Simulation summary

ordered SnS0.8Te0.2 (R-3m, no. 166) was studied in HSE06, where its enthalpy of formation equals -0.32 eV/atom. Within SevenNet-0 (machine-learned potential), ScGa2Al3 (P-4m2, no. 115) is found to have an enthalpy of formation of -0.25 eV/atom. Ag2HfBr4Cl2 (C2/m, no. 12) was studied in HSE06+D3, where its average volume per atom equals 28.9 Å3/atom. Within LDA, SrGe2Br5Cl (Cm, no. 8) (remark: doubtful: it includes the strain energy of another functional's geometry) is found to have an energy relative to the composition-weighted average of SrGe2Br6 and SrGe2Cl6 in their C2/m forms of 5.419 meV/atom. Within PET-OMat-S (machine-learned potential), Pd3Ga2B (Pmm2, no. 25) is found to have an average volume per atom of 14.3 Å3/atom. Experimentally, Mn2B (I4/mcm) has a volume of 9.29 Å³/atom (diffraction). Within GGA-PBEsol, dimanganese boride (I4/mcm, no. 140) is found to have an average volume per atom of 8.5 Å3/atom. rubidium tetrachlorozincate (I4/mmm, no. 139) was studied in PBEsol+D3(BJ), where its min. optical phonon freq. at Γ (imag. as negative) equals 58.53 cm⁻¹. BaCaLi2Zn2 (P-3m1) was studied in PET-MAD-S 1.6 (machine-learned potential) (remark: without LO-TO splitting), where its top zone-centre optical mode equals 314 cm⁻¹. Within AM05+SOC, Mg2Pd3Sb (P-3m1, no. 164) (biaxially strained by +2.4% in the (0001) plane) is found to have a density of states within about 0.2 eV of the Fermi energy of 0.352 states/eV per atom. LaPd2Al (P63/mmc, no. 194) was studied in r²SCAN, where its volumetric mass density equals 7.546 g/cc, its average nearest-neighbor distance equals 2.742 Å, its length of lattice vector a equals 4.409 Å, its unit-cell edge length c equals 9.902 Å and its average La-site bond length (14 nearest neighbors) equals 3.313 Å. HfTi2GeO8 (C2/m, no. 12) was studied in GGA-PBEsol, where its calculated minimum vertical band gap equals 1.787 eV. Measurements on Sr2BN2I (P21/m) find a volume of 23.97 Å³/atom (diffraction). Within PET-OMat-S (machine-learned potential), Sr2BN2I (R-3m, no. 166) is found to have an average volume per atom of 23.9 Å3/atom. Co2NiGa (F-43m) was studied in r²SCAN, where its min. optical phonon freq. at Γ (imag. as negative) equals 184.9 cm⁻¹. Within r²SCAN, Ti3Mo3Ge2Si (P-62m) (-2% uniaxial strain along [0001]) is found to have a mean transverse normal strain of 0.516 %. Within r²SCAN, Na2SrSnBr6 (R3) is found to have a calculated energy gap of 3.78 eV. Within SevenNet-l3i5 (machine-learned potential), InTl2 (I4/mmm, no. 139) is found to have a min. optical phonon freq. at Γ (imag. as negative) of 23.33 cm⁻¹.